Calculated properties

When CaCs2I2Cl2 (space group I4/mmm, No. 139) is calculated with vdW-DF3-opt2, the atomic volume is 44.7 Å3/atom.
We ran DFT-PBEsol on PbSi4C4Sn (space group P3m1) and found that its atomic volume is 14.3 Å3/atom.
We ran r2SCAN+D3(BJ)-ATM on the K-Na-Bi compound K2NaBi (space group P6_3/mmc, No. 194) and found that its atomic volume is 38.5 Å3/atom.
In experiments on unstrained Ge (Fd-3m), the volume is 22.63 Å³/atom (diffraction). We ran PET-OMat-S (machine-learned potential) on hexagonal-diamond germanium (+1.6% biaxial strain in the (0001) plane) and found that its atomic volume is 24.7 Å3/atom.
When TaLuN2O (space group Ima2, No. 46) is calculated with r2SCAN-L, the atomic volume is 12.2 Å3/atom.
When PbSnSSe (space group Pmm2) is calculated with DFT-r2SCAN, the atomic volume is 27.8 Å3/atom.
We ran OFR2 on CaLiSb (calcium lithium antimonide) (space group I4/mmm, No. 139) and found that its atomic volume is 25.6 Å3/atom.
We ran HSEsol on the Hf-Zr-Ni-Ru compound Hf2Zr4Ni3Ru3 (space group I4/mmm, No. 139) and found that its atomic volume is 16.3 Å3/atom.
We ran DFT-HSE06 on HfTiIn (space group P4/nmm) and found that its atomic volume is 21.4 Å3/atom.
We ran MACE-MPA-0 (machine-learned potential) on Pd5AuCu2 (space group I4/mmm) and found that its atomic volume is 15.0 Å3/atom.
When the Ti-Nb-Fe-Pd compound TiNb2Fe2Pd (space group I4mm, No. 107) is calculated with HSEsol, the atomic volume is 13.9 Å3/atom.
When Al2In4PAs5 (space group P3m1, No. 156) is calculated with mBEEF, the atomic volume is 26.1 Å3/atom.
When CdHgTl2Cl2 (cadmium mercury thallium chloride) (space group P-4m2, No. 115) is calculated with PET-OMat-S (machine-learned potential), the atomic volume is 32.4 Å3/atom.
We ran DFT-r2SCAN on Mg4GaNbO8 (space group F-43m) and found that its atomic volume is 10.6 Å3/atom.
We ran mBEEF on PdRbO6Br (space group P312, No. 149) and found that its atomic volume is 15.5 Å3/atom.
When Zn4SeSPo2 (space group I-4) (+3% uniaxial strain along [110]) is calculated with DFT-PBEsol, the atomic volume is 25.6 Å3/atom.
We ran DFT-PBEsol on Al4GaN5 (aluminum gallium nitride) (space group Immm, No. 71) (-3.6% biaxial strain in the (001) plane) and found that its atomic volume is 8.0 Å3/atom.
We ran r2SCAN+SOC on PbRbCsBrI3 (space group Imm2, No. 44) and found that its atomic volume is 50.3 Å3/atom.
In the lab, unstrained TiSe (P63/mmc) shows a volume of 17.06 Å³/atom (diffraction). We ran DFT-HSE06 on NiAs-type titanium(II) selenide (+1% biaxial strain in the (11-20) plane) and found that its atomic volume is 16.8 Å3/atom.
When Sc3GaInN5 (scandium gallium indium nitride) (space group Imm2, No. 44) is calculated with DFT-r2SCAN, the atomic volume is 11.3 Å3/atom.
We ran DFT-PBEsol on the Ca-La-Ni-Cu compound CaLaNiCu (space group Amm2, No. 38) (-1.5% uniaxial strain along [001]) and found that its atomic volume is 22.1 Å3/atom.
We ran vdW-DF-cx on the Hf-Ag-In-Sn compound HfAgInSn (space group Pmmm, No. 47) and found that its atomic volume is 20.3 Å3/atom.
When Sr5SSe4 (space group I4/mmm, No. 139) (at 1 GPa) is calculated with DFT-r2SCAN, the atomic volume is 29.6 Å3/atom.
When BAl3P3As (space group Pm, No. 6) is calculated with r2SCAN+SOC, the atomic volume is 18.8 Å3/atom.